Simulation summary

Within HISS, a P dopant on an As site in BaCuAs (barium copper arsenide) in I4₁md, No. 109 (site fraction 1/10) is found to have a theoretical widest gap near the Fermi level of 1.014 eV and a theoretical gap between filled and empty levels of 1.014 eV.
Within HISS, a Ta dopant on a vanadium site in MgCuVO₄ (magnesium copper vanadium oxide) in Cmcm, No. 63 (site fraction 1/4) is found to have a theoretical widest gap near the Fermi level of 3.585 eV and a theoretical gap between filled and empty levels of 3.585 eV.
Sc₄In₃N₇ (scandium indium nitride) in R3, No. 146 was studied in DFT-HSE06, where its theoretical widest gap near the Fermi level equals 3.015 eV and its theoretical gap between filled and empty levels equals 3.015 eV.
Within B1WC, a Sb dopant on a P site in magnesium germanium phosphide (MgGeP₂) in P-4m2, No. 115 (site fraction 1/16) is found to have a theoretical widest gap near the Fermi level of 0.640 eV and a theoretical gap between filled and empty levels of 0.640 eV. Measurements on undoped MgGeP2 (sphalerite, F-43m) find a band gap of 2.0 eV.
Within DD-r2SCANH, a neutral Li interstitial in BSF in Amm2 (24-atom cell) is found to have a theoretical widest gap near the Fermi level of 3.585 eV and a theoretical gap between filled and empty levels of 0.000 eV.
Within DFT-HSE06, Cd substituting for Na in NaMgSb in P4/nmm (12.5% Cd) is found to have a theoretical widest gap near the Fermi level of 0.252 eV and a theoretical gap between filled and empty levels of 0.000 eV.
Ga substituting for Sn in stannite Cu2HgSnSe4 in I-42m (1 in 4) was studied in DFT-HSE06, where its theoretical widest gap near the Fermi level equals 0.444 eV and its theoretical gap between filled and empty levels equals 0.000 eV. Measurements on undoped Cu2HgSnSe4 (stannite, I-42m) find a band gap of 0.17 eV (300 K, direct).
Within rVV10, tantalum tetrachloride (TaCl₄) in C2/m, No. 12 is found to have a theoretical widest gap near the Fermi level of 1.047 eV and a theoretical gap between filled and empty levels of 1.047 eV.
Within DFT-r2SCAN, Pt substituting for Hg in Hg2Mo2O7 in P2/c (1 in 8) is found to have a theoretical widest gap near the Fermi level of 1.485 eV and a theoretical gap between filled and empty levels of 1.485 eV.
Within rVV10, a neutral Sn-site vacancy (site 4 of 4) in ordered Mg₀.₅Cd₀.₅Sn₂O₃ in Cm, No. 8 (36-atom supercell) is found to have a theoretical widest gap near the Fermi level of 0.697 eV and a theoretical gap between filled and empty levels of 0.567 eV.
Within DFT-HSE06, vacancy-ordered double perovskite cesium tellurium bromide in Fm-3m, No. 225 is found to have a theoretical widest gap near the Fermi level of 2.832 eV and a theoretical gap between filled and empty levels of 2.832 eV. In the lab, it shows an optical gap of 2.68 eV (powder, UV-visible absorption).
A Cd dopant on an Ag site (site 2 of 2) in LaAg₅F₈ (lanthanum silver fluoride) in I-4m2, No. 119 (site fraction 1/10) was studied in DFT-HSE06, where its theoretical widest gap near the Fermi level equals 2.304 eV and its theoretical gap between filled and empty levels equals 0.000 eV.